First-principles data

According to rigid-ion Morse (force field), BST50 (space group P4/mmm) (-2.4% biaxial strain in the (100) plane) has a V/N of 12.2 A^3/atom. At the DFT-PBEsol level, CuSe (space group P42/mmc) shows a V/N of 20.5 A^3/atom. Experiment gives CuSe (P63/mmc) a volume of 19.31 Å³/atom (diffraction). At the GFN1-xTB (tight binding) level, ZrTiS4 (space group P21212) shows a V/N of 19.7 A^3/atom. According to r²SCAN+rVV10, the indium iron fluoride In2FeF4 (space group I4/mmm) has a V/N of 16.3 A^3/atom. According to PET-OMat-S (machine-learned potential), rubidium trisulfide (space group Cmc21) has a V/N of 32.1 A^3/atom. When it is measured, the volume is 30.28 Å³/atom (diffraction). At the MACE-MPA-0 (machine-learned potential) level, RbTlBi2O4 (space group C2) (-2% uniaxial strain along [100]) shows a V/N of 25.1 A^3/atom. At the PBE+U level, the silver vanadium oxide AgV3O8 (space group P21/m) shows a V/N of 13.2 A^3/atom. According to DFT-PBEsol, tetragonal BaTiO3 (space group P4mm) has a V/N of 12.7 A^3/atom. In experiments on it, the volume is 12.85 Å³/atom (diffraction). According to Tersoff (force field), GeSi11 (space group P-4m2) has a V/N of 20.2 A^3/atom. According to PET-MAD-S 1.6 (machine-learned potential), ordered Ta0.5Nb0.5P (space group P-6) has a V/N of 18.2 A^3/atom. According to optB88-vdW, Ca2BiTaO6 (space group I4/m) (at 8 GPa) has a V/N of 13.6 A^3/atom. According to DFT-PBE, Cr5Te8 (space group P-3m1) has a V/N of 25.5 A^3/atom.